- inverse trirutile V2WO6, Cu substituting for W, 1 in 4: PBEsol substitution energy E_sub 2.5 eV
- hcp Co (space group P63/mmc, no. 194), (0001) slab, 6.0 Å film: PBEsol+SOC surface energy 2.6 J/m² [experiment: Co (β (HCP), P63/mmc): mean surface energy = 2.1 J/m²]
- Sc4HfAl2 (space group R-3m): HSE06 computed E_gap 0.0 eV
- SnZnBa (space group P63/mmc, no. 194), (11-20) slab, 7.0 Å film: r2SCAN+SOC WF 3.4 eV
- SnCdO3 (space group R3c, no. 161): HISS+SOC computed minimum direct band gap 3.557 eV, directionally averaged hole effective mass (harmonic mean) 2.103 m0 [experiment: SnCdO3 (Pnma): band gap = 3.0 eV (powder)]
- UBN (space group Cmcm), (100) surface, 5.3 Å film: r2SCAN WF 3.4 eV
- Ru2Sc3Mg (space group P4/mmm, no. 123), (110) slab, 4.5 Å film: r2SCAN+D3(BJ)-ATM surface energy 1.8 J/m²
- In3CuLa (space group I4mm, no. 107): PBEsol lowest zone-centre optic mode frequency (negative when imaginary) 50.10 cm^-1